First-principles data

Task: estimate the PBE+D3(BJ) result for δ-GaSe.
Answer: harmonic average of the effective mass of holes over crystal directions 0.210 m_0
In experiments on GaSe (P63mc), the hole mass is 2.16 m_e (film, 1 layer, in the basal plane, room-temperature ARPES).